Calculated properties

ordered Si2.5Ge0.5C2 (Cm, monoclinic), neutral Ge on the C site (Ge_C) (site 3 of 4), 30-atom supercell | rev-vdW-DF2 (remark: doubtful) | density of states within about 0.4 eV of the Fermi level: 0.096 states/eV per atom
ordered KTa0.5Nb0.5O3 (P4mm, tetragonal), W incorporated on the Ta sublattice (W_Ta), 1/4 substitution | DFT (PBE) | calculated widest gap near the Fermi level: 1.596 eV | calculated gap between filled and empty levels: 0.000 eV; vs experiment: undoped KTa0.5Nb0.5O3 (alloy): band gap = 3.6 eV
Ti3Nb3Al2C4 (P-3m1, trigonal), neutral Ti on the Al site (Ti_Al), 48-atom supercell | DFT (PBE) | mean outward shift of the defect site's first shell of neighbours: 0.012 Å | largest shift of a host atom: 0.034 Å
Bi3SbTe6 (R3m, rhombohedral), As incorporated on the Te sublattice (As_Te) (site 4 of 6), 5.56% As-doped | DFT-LDA | calculated gap between filled and empty levels: 0.000 eV | calculated widest gap near the Fermi level: 0.250 eV
TiSnS2Se2 (P2/m, monoclinic) | PBE+D3(BJ) | volume: 22 Å³/atom
WMoTe4 (P-3m1), Bi substituting for Te (site 3 of 4), 1 in 24 | r2SCAN meta-GGA (remark: doubtful) | net spin moment of the cell: 0.378 μB | largest spin moment on one atom: 0.054 μB
In2GaSb3 (P3m1, trigonal), neutral Cu in an interstitial position (Cu_i), 24-atom supercell | DFT (PBEsol) | largest shift of a host atom: 0.095 Å
(110) MnFeCoNi surface (Pmm2, orthorhombic), t_film = 4.0 Å | r2SCAN+rVV10 | work function: 4.5 eV
ordered AlSb0.5As0.25P0.25 (P-42m, tetragonal) | WC | calculated band gap: 0.6 eV
TiCrN2 (P4/mmm) | PET-OMat-S (machine-learned potential) | shear modulus (Hill average): 132.7 GPa | Young's modulus (Hill average): 329.8 GPa | elastic constant C11: 371.3 GPa | elastic constant C12: 169.0 GPa | elastic constant C13: 90.84 GPa | elastic constant C33: 480.1 GPa
ordered W0.5Mo0.5SSe (P3m1, trigonal), neutral interstitial Se (Se_i), 24-atom supercell | GFN1-xTB (tight binding) (remark: doubtful: it relaxed to a cell whose proportions differ from the given one's by over 8%) | calculated widest gap near the Fermi level: 0.509 eV | calculated gap between filled and empty levels: 0.509 eV; vs experiment: W0.5Mo0.5SSe (alloy, P63/mmc): optical gap = 1.74 eV (nanostructure, UV-Vis absorbance)
ordered Zr0.5Hf0.5N (P4/mmm, tetragonal) | DFT (PBE) | density of states within about 0.2 eV of the Fermi level: 0.295 states/eV per atom | mean Fermi velocity: 10.68 10⁵ m/s
In5GaAs2P4 (P1, triclinic) | r2SCAN meta-GGA | mean distance from In to its 4 nearest neighbours: 2.583 Å
scotlandite (lead(II) sulfite), (010)-oriented surface, t_film = 5.4 Å | DFT-LDA (remark: doubtful: it includes the strain energy of another functional's geometry) | surface energy: 0.6 J/m2
(100) θ-aluminum oxide surface (C2/m, monoclinic), t_film = 11.6 Å | DFT (PBE) | surface energy: 0.6 J/m2; vs experiment: Al2O3 (phase not stated): mean surface energy = 0.905 J/m² (face)
MgO (magnesia), (110) film, roughly 7 Å in thickness, outermost Mg sites occupied by Zn | DFT (PBEsol) | ionization energy: 5.7 eV
Zr3CN2 (P-3m1, trigonal) | r2SCAN meta-GGA | density of states within about 0.4 eV of the Fermi level: 0.283 states/eV per atom
Sn4Te3Se (Pm-3m) | DFT (PBE) (remark: doubtful: the cell and its end members may not have kept one structure) | energy of mixing from SnTe and SnSe in the Fm-3m structure: 20.92 meV/atom
GeCSi6 (Cm, monoclinic) | r2SCAN meta-GGA | mean distance from Ge to its 4 nearest neighbours: 2.321 Å | mean distance from C to its 4 nearest neighbours: 2.034 Å
ordered SnSi1.5Ge0.5C2 (P3m1, trigonal) | revPBE | calculated band gap: 0.0 eV
TaWMo (I4mm), (110) surface, 9.0 Å film | DFT (PBEsol) | mean distance to the nearest neighbour: 2.665 Å | distance between the film's outermost nuclei: 6.708 Å | shortest distance between two atoms: 2.620 Å
ordered PbHf0.5Ti0.5O3 (I4/m, tetragonal) | SCAN (remark: doubtful: it includes the strain energy of another functional's geometry) | energy of formation: -2.7 eV/atom
(001) MnP-type palladium monogermanide surface, t_film = 9.5 Å | DFT (PBE) | surface energy: 1.2 J/m2
TiMoSi2 (Pmn21, orthorhombic) | PET-MAD-S 1.6 (machine-learned potential) (remark: doubtful: it relaxed to a cell whose proportions differ from the given one's by over 8%) | volume: 14 Å³/atom